BaO (barium oxide) in P63/mmc, started as wurtzite
functional: DFT (PBEsol)
G_H: 14.55 GPa
Young's modulus (Voigt–Reuss–Hill average): 40.52 GPa
total energy with respect to the NaCl-type structure: 28.22 meV per atom
Voigt-Reuss-Hill Poisson ratio ν_VRH: 0.392
expt.: BaO (Fm-3m): Poisson's ratio 0.297 (isotropic average of measured elastic constants); BaO (rock salt, Fm-3m): shear modulus 35.55 GPa (single crystal, 298 K, Hill average from single-crystal constants, ultrasonic pulse)

Ga2Al2N3P in Cmm2, +0.5% biaxial strain in the (001) plane
functional: HSE06 hybrid DFT
volume: 13.0 A^3/atom

Ga3AlN4 in R3m, +1.6% uniaxial strain along [11-20]
functional: HSE06 hybrid DFT
remark: without LO-TO splitting
maximum zone-center phonon frequency (no LO-TO splitting): 792 cm^-1

ordered Sn0.25Si0.75 in R3m
functional: DFT (PBEsol)
lowest ω_opt(Γ) (< 0 if imaginary): 47.38 cm^-1

CaYC4 (calcium yttrium carbide) in Cmmm, +1% uniaxial strain along [001]
functional: r2SCAN meta-GGA
longest center-to-vertex distance in the Y coordination polyhedron: 2.741 Å
⟨ε_⊥⟩: -0.118 %

Rb2Au6SiGe in R3m
functional: PET-OMat-S (machine-learned potential)
Θ_D (elastic): 125.9 K

Si3C2 in Cm, -1.6% biaxial strain in the (001) plane
functional: DFT (PBEsol)
volume: 11.5 A^3/atom

BiSb3STe5 in Pm, +2.4% uniaxial strain along [001]
functional: r²SCAN+rVV10
computed electronic band gap: 0.47 eV

SiC in P3m1
functional: non-SCC DFTB (tight binding)
volume: 10.5 A^3/atom
expt.: SiC (51-layer polytype, R3m): volume 10.34 Å³/atom (diffraction)

TiTeSe2S2 in P-1
functional: r²SCAN+D3(BJ)
unit-cell parameter a: 6.962 Å
b-axis lattice constant: 7.064 Å
unit-cell parameter c: 7.307 Å
crystal density: 4.675 g/cm³
average nearest-neighbor distance: 2.525 Å
shortest center-to-vertex distance in the S coordination polyhedron: 2.450 Å

Ga5N2As3 in Imm2
functional: DFT (PBEsol)
formation energy from the elements: -0.22 eV per atom

Nb-Pt compound Nb3Pt2 in I4/mmm
functional: DFT (PBEsol)
formation energy from the elements: -0.54 eV per atom

In4PAsSb2 in Pmm2, at 6 GPa
functional: r2SCAN meta-GGA
volume: 28.2 A^3/atom

Cd2Sn2As2BiSb in C2, -1.2% uniaxial strain along [100]
functional: HSE06 hybrid DFT
strain energy per atom: 0.841 meV per atom
σ (uniaxial, tension positive): -0.721 GPa

Cd3ZnSTe3 in R3m
functional: DFT (PBEsol)
remark: doubtful: the gap is so narrow that the bands may be inverted
conduction-band effective mass: 0.06 m_e

CaZn3S4 (calcium zinc sulfide) in Amm2
functional: DFT-LDA
computed electronic band gap: 1.70 eV

Ga4BP5 in I-4m2
functional: EV93
conduction-band effective mass: 0.45 m_e

Ag-Ru compound AgRu7 in P4/mmm
functional: HSE12
remark: without LO-TO splitting
maximum zone-center phonon frequency (no LO-TO splitting): 252 cm^-1

FrOsF6 in R-3m
functional: HSE06 hybrid DFT
volume: 20.7 A^3/atom

FeAuF6 (iron gold fluoride) in R-3
functional: r²SCAN+rVV10
remark: doubtful: it relaxed to a cell whose proportions differ from the given one's by over 8%
volume: 12.8 A^3/atom

LiAg3O2 (lithium silver oxide) in Pn-3m
functional: r2SCAN meta-GGA
formation energy from the elements: -0.28 eV per atom

Ca2HfZrSbP3 in Pm, at 1 GPa
functional: DFT (PBEsol)
volume: 21.6 A^3/atom

Pb2ZnSe3 in Cc
functional: DFT-LDA
conduction-band effective mass: 0.50 m_e

NbRh3In2 in P4/mmm
functional: SevenNet-0 (machine-learned potential)
remark: doubtful: it relaxed to a cell whose proportions differ from the given one's by over 8%
lowest ω_opt(Γ) (< 0 if imaginary): 53.73 cm^-1

La-Ti-Al compound LaTi2Al4 in I4/mmm
functional: DFT (PBEsol)
remark: without LO-TO splitting
maximum zone-center phonon frequency (no LO-TO splitting): 286 cm^-1

V-Mo-Rh compound V2MoRh in Fm-3m
functional: PET-OMat-S (machine-learned potential)
volume: 14.1 A^3/atom

Heusler TiNi2Ga
functional: WC
electronic density of states near the Fermi level (within about 0.2 eV): 0.840 states/eV per atom
⟨v_F⟩: 2.753 10⁵ m/s

H2Pb2SOI2 in Cm
functional: rVV10
remark: doubtful: the cell and its end members may not have kept one structure
mixing enthalpy with respect to C2/m HPbOI and C2/m HPbSI: 45.81 meV per atom

Ge4As7N in R3
functional: r2SCAN meta-GGA
computed electronic band gap: 0.00 eV

O1-NiO2
functional: LDA+U
remark: doubtful: it relaxed to a cell whose proportions differ from the given one's by over 8%; without LO-TO splitting
maximum zone-center phonon frequency (no LO-TO splitting): 694 cm^-1

Ca-Ag-In compound CaAg2In in P4/mmm
functional: HSE06 hybrid DFT
lowest ω_opt(Γ) (< 0 if imaginary): 36.60 cm^-1

B1 YSe
functional: PET-OMAD-S (machine-learned potential)
bulk modulus: 77 GPa
expt.: bulk modulus 82 GPa